Computed values

- beta-Fe₂O₅P (space group I4₁/amd), -0.5% uniaxial strain along [110]: DFT (PBEsol) atomic volume 11.1 Å³ per atom [experimental value: unstrained Fe2O5P (I41/amd): volume = 11.13 Å³/atom (17 K, diffraction)]
- CoCu (space group C2/m): DFT (PBE) atomic volume 11.4 Å³ per atom
- S₃SeZn₄ (space group R3̄m), at 1.5 GPa: PET-OMAD-S (machine-learned potential) atomic volume 16.1 Å³ per atom
- TaCoCuAl (space group Pmm2): r2SCAN meta-GGA atomic volume 13.6 Å³ per atom
- rock salt strontium monoxide (space group Fm3̄m): r2SCAN meta-GGA atomic volume 17.3 Å³ per atom [experimental value: volume = 17.18 Å³/atom (diffraction)]
- Co₂RuTa (space group P4/mmm): DFT (PBEsol) atomic volume 12.5 Å³ per atom
- ditantalum pentoxide (Ta₂O₅) (space group Cmmm), -2% uniaxial strain along [010]: CHGNet 0.3.0 (machine-learned potential) atomic volume 14.0 Å³ per atom [experimental value: unstrained Ta2O5 (Pmmm): volume = 12.73 Å³/atom (diffraction)]
- anti-Ruddlesden-Popper Ba4Sb2O (space group I4/mmm), +3% uniaxial strain along [110]: MACE-MPA-0 (machine-learned potential) atomic volume 37.8 Å³ per atom [experimental value: unstrained Ba4Sb2O (I4/mmm): volume = 33.55 Å³/atom (diffraction)]
- Al₂As₃Ga (space group P3m1): SevenNet-0+D3(BJ) (machine-learned potential) atomic volume 22.8 Å³ per atom
- NaBaTiBiO6 (space group F-43m), -1% uniaxial strain along [001]: PET-OMAD-S (machine-learned potential) atomic volume 13.2 Å³ per atom
- SnGe3O8 (space group C2/m), +0.5% uniaxial strain along [001]: PET-OMat-S+D3(BJ) (machine-learned potential) atomic volume 10.3 Å³ per atom
- HfO₈Ti₃ (space group C222): SevenNet-0 (machine-learned potential) atomic volume 12.4 Å³ per atom
- Chevrel-phase LiMo₆Se₈, -1.5% biaxial strain in the (0001) plane: GFN1-xTB (tight binding) atomic volume 20.2 Å³ per atom
- N₂NbTa (space group P6̄), -1.6% biaxial strain in the (0001) plane: DFT (PBEsol) atomic volume 11.0 Å³ per atom
- KLiNb₂O₆ (space group R3m), +0.8% biaxial strain in the (0001) plane: DFT (PBE) atomic volume 17.4 Å³ per atom
- In3Ga4P7 (space group R3m), -1.5% biaxial strain in the (0001) plane: GFN1-xTB (tight binding) atomic volume 23.3 Å³ per atom
- HfO₈TiZr₂ (space group Pm), -1% biaxial strain in the (010) plane: DFT (PBE) atomic volume 11.4 Å³ per atom
- Fe₃O₁₂Sr₄W (space group P4/mmm): DFT (PBEsol) atomic volume 11.6 Å³ per atom
- cubic perovskite sodium metatantalate: DFT-LDA atomic volume 12.0 Å³ per atom [experimental value: volume = 12.15 Å³/atom (diffraction)]
- AsIn₅P₄ (space group R3m): MACE-MPA-0 (machine-learned potential) atomic volume 27.3 Å³ per atom
- InN₃Sc₂ (space group P3̄m1): DFT (PBE) atomic volume 12.0 Å³ per atom
- MoTa (space group Cmmm): DFT (PBE) atomic volume 16.9 Å³ per atom
- Nb₃Se₈Ta (space group P2/m): r2SCAN meta-GGA atomic volume 22.5 Å³ per atom
- AsBaCo₂O₈P (space group R3), -1% biaxial strain in the (0001) plane: PET-OMat-S (machine-learned potential) atomic volume 13.1 Å³ per atom
- HfTiS4 (space group I-4m2): DFT (PBE) atomic volume 22.2 Å³ per atom
- La3Co5ZrO14 (space group P1): PBE+U atomic volume 13.5 Å³ per atom
- SnSi3C4 (space group P-43m), at 8 GPa: PET-OMat-S (machine-learned potential) atomic volume 11.3 Å³ per atom
- La2Se3 (space group R-3m): MACE-MPA-0+D3(BJ) (machine-learned potential) atomic volume 32.5 Å³ per atom
- NiAs-type nickel monotelluride (space group P6₃/mmc): r2SCAN+rVV10 atomic volume 18.1 Å³ per atom [experimental value: volume = 18.45 Å³/atom (diffraction)]
- TiMoRu2N2 (space group P4mm): DFT (PBEsol) atomic volume 11.7 Å³ per atom
- dicesium sulfide (Cs₂S) (space group Fm3̄m): PET-OMat-S (machine-learned potential) atomic volume 46.5 Å³ per atom [experimental value: Cs2S (Pnma): volume = 39.93 Å³/atom (diffraction)]
- Lu2TaNbO8 (space group C2): SevenNet-l3i5 (machine-learned potential) atomic volume 12.1 Å³ per atom